1. Mg4Zn4S3O2SeTe2 [Pmm2]: MS0 (remark: doubtful: it includes the strain energy of another functional's geometry) formation energy per atom -1.10 eV atom⁻¹
2. demicheleite-(Cl) (bismuth sulfochloride) [Pnma]: PET-OMat-S+D3(BJ) (machine-learned potential) formation energy per atom -0.86 eV atom⁻¹; vs lab value: formation enthalpy -207.5 kJ/mol (powder, 298 K, decomposition pressure measurements)
3. Zn6TeS5 [P31m]: OFR2 (remark: doubtful: it includes the strain energy of another functional's geometry) formation energy per atom -0.81 eV atom⁻¹
4. Ga5PAs2Sb2 [I-4m2]: HSE06 formation energy per atom -0.34 eV atom⁻¹